Simulation summary

## tungstenite (tungsten disulfide) (P6_3/mmc, No. 194), atomically thin sheet, layer count 1
rev-vdW-DF2 results
IP: 5.9 eV
expt.: WS2 (R3m): ionisation energy = 5.74 eV (film, 1 layer)

## hexagonal-diamond germanium(11-20) (P6_3/mmc, No. 194), H-passivated thin film, t = 8.1 Å
SCAN results
IP: 4.8 eV

## trigonal WMoSSe3 (P3m1, No. 156), neutral Mo_{W} center, simulation box of 24 atoms
PBE+D3(BJ) results
average nearest-neighbor outward relaxation at the defect site: -0.004 Å
maximum atomic displacement in the host lattice: 0.006 Å

## monoclinic NaLiAl2O4(010) (C2/m, No. 12), 7.1 Å slab
WC results
IP: 5.3 eV

## rhombohedral AlB4N5 (R3m, No. 160)
DFT-PBE results
lattice parameter a: 2.681 Å
length of lattice vector c: 33.03 Å

## rock salt strontium selenide(110) (Fm-3m, No. 225), 6.6 Å slab
PET-OMat-S (machine-learned potential) results
γ_surf: 0.7 J m⁻²

## monoclinic GaAl3As2SbP (Pm, No. 6), neutral Vac_{Al} center (next to 3 As and 1 Sb), simulation box of 32 atoms
DFT (LDA) results
remark: doubtful
total magnetic moment per cell: 0.000 μ_B
maximum local spin moment: 0.000 μ_B

## monoclinic Co5Ni3Ge5Si3 (Pm, No. 6)
SevenNet-0 (machine-learned potential) results
Voigt–Reuss–Hill shear modulus: 44.75 GPa
Young's modulus (Voigt–Reuss–Hill average): 122.9 GPa
frequency of the highest optical mode at Γ in the computed cell: 353.9 cm^-1
Voigt-Reuss-Hill Poisson ratio ν_VRH: 0.373
longitudinal acoustic velocity (polycrystalline average): 5.433 km/s
polycrystalline transverse sound velocity: 2.445 km/s

## orthorhombic OsB2 (Pmmn), (100) surface, 7.2 Å film
DFT-PBE results
vacuum work function: 5.1 eV

## hawleyite (cadmium sulfide)
PBEsol+D3(BJ) results
Voigt–Reuss–Hill shear modulus: 15.55 GPa
Young's modulus (Voigt–Reuss–Hill average): 43.56 GPa
C11: 83.04 GPa
C12: 68.25 GPa
C44: 25.43 GPa
Voigt-Reuss-Hill Poisson ratio ν_VRH: 0.401
expt.: CdS (P63mc): Poisson's ratio = 0.38; CdS (hexagonal, P63mc): shear modulus = 15 GPa (293 K, polycrystal average from single-crystal data), Young's modulus = 42 GPa (polycrystal, 293 K)

## rhombohedral BiSbSeTe2 (R3m, No. 160), atomically thin sheet, 2 layers thick
HSE06@PBE results
remark: doubtful
electron affinity: 4.3 eV

## α-MoSi2 (I4/mmm), (001) surface, 11.7 Å film
DFT (LDA) results
electronic density of states near the Fermi level (within about 0.2 eV): 0.346 states/eV per atom

## trigonal HfSeTe (P3m1, No. 156), atomically thin sheet, layer count 1
DFT-r2SCAN results
electronic density of states near the Fermi level (within about 0.2 eV): 0.136 states/eV per atom

## Mg3ZnS4 (P-6m2), Li substituting for Zn, 1 in 4
DFT-PBEsol results
substitutional energy: -0.1 eV

## tetragonal DyMn2Si2(100) (I4/mmm, No. 139), 3.9 Å slab
DFT-PBEsol results
spin polarisation in the vicinity of the Fermi level: -64.88 %
maximum local spin moment: 4.640 μ_B

## monoclinic AlIn3GaP3As2 (Pm, No. 6)
MACE-MPA-0 (machine-learned potential) results
Voigt–Reuss–Hill shear modulus: 28.51 GPa
Young's modulus (Voigt–Reuss–Hill average): 74.79 GPa
frequency of the highest optical mode at Γ in the computed cell: 400.9 cm^-1
ΔE_mix vs. R3m In4GaP3As2 and R3m Al4GaP3As2: 11.04 meV/atom
Voigt-Reuss-Hill Poisson ratio ν_VRH: 0.312
Vickers hardness (empirical model): 4.304 GPa

## monoclinic ScInCd2Al2O8 (Pm, No. 6)
PW91 results
calculated E_gap: 1.6 eV

## hexagonal LaY(11-20) (P-6m2, No. 187), 9.0 Å slab
DFT-PBEsol results
electronic density of states near the Fermi level (within about 0.2 eV): 1.851 states/eV per atom

## orthorhombic GeSiO4(010) (Cmmm, No. 65), 6.1 Å slab
r2SCAN+D3(BJ) results
IP: 8.3 eV

## HfZrS4 (P2/m), sheet, 1 layer
DFT (LDA) results
electron affinity: 5.6 eV

## cubic MgZn3Se4 (Pm-3m, No. 221)
optB88-vdW results
remark: doubtful
electronic density of states near the Fermi level (within about 0.4 eV): 0.196 states/eV per atom

## monoclinic indium monoselenide, atomically thin sheet, 4 layers thick
PBE+D3 results
calculated E_gap: 1.3 eV
expt.: InSe (R3m): band gap = 1.67 eV (nanostructure, 3 layers, 300 K, Photoluminescence)

## trigonal Ga3As2Sb(11-20) (P3m1, No. 156), 8.3 Å slab
RPBE results
electron affinity: 3.6 eV

## rammelsbergite (NiAs2) (Pnnm)
WC results
remark: doubtful: it includes the strain energy of another functional's geometry
heat of formation: -0.3 eV atom⁻¹